Computed values

Compound, Space group, Case, Method, Electron affinity [eV], measured
MoSe2, -, "Mo-site vanadium in a sheet, 25% V", SCAN, 5.5, -
c-Si, -, "(111) surface plane, 12.6 Å film, hydrogen-capped", HSE06@PBE, 3.5, -
ZrHfSe4, No. 119, "(100) surface plane, 5.3 Å film", PBE, 5.0, -
Bi2Te2Se, No. 166, "two-dimensional crystal, 3 layers", r²SCAN+D3(BJ), 4.6, -
ε-InSe, No. 187, "two-dimensional crystal, 1 layer", r2SCAN, 4.2, "InSe (layered, R3m): electron affinity = 4.45 eV (few layers)"
PtSnSe4, -, two-dimensional crystal, HSE06, 4.5, -
zinc-blende ZnTe, -, "(110) surface plane, 19.3 Å film", PBE+D3(BJ), 3.5, "ZnTe (cubic, F-43m): electron affinity = 3.53 eV (298 K)"
In2PSb, P3m1, "(11-20) surface, 4.4 Å film", PBEsol, 3.7, -